formula	symmetry	theory	atomic volume [Å³/atom]	lab value
Ga5P2As3	No. 119	GFN1-xTB (tight binding)	23	-
sodium hexafluorozirconate	No. 162	PET-MAD-S 1.6 (machine-learned potential)	14	Na2ZrF6 (P21/c): volume 13.34 Å³/atom (diffraction)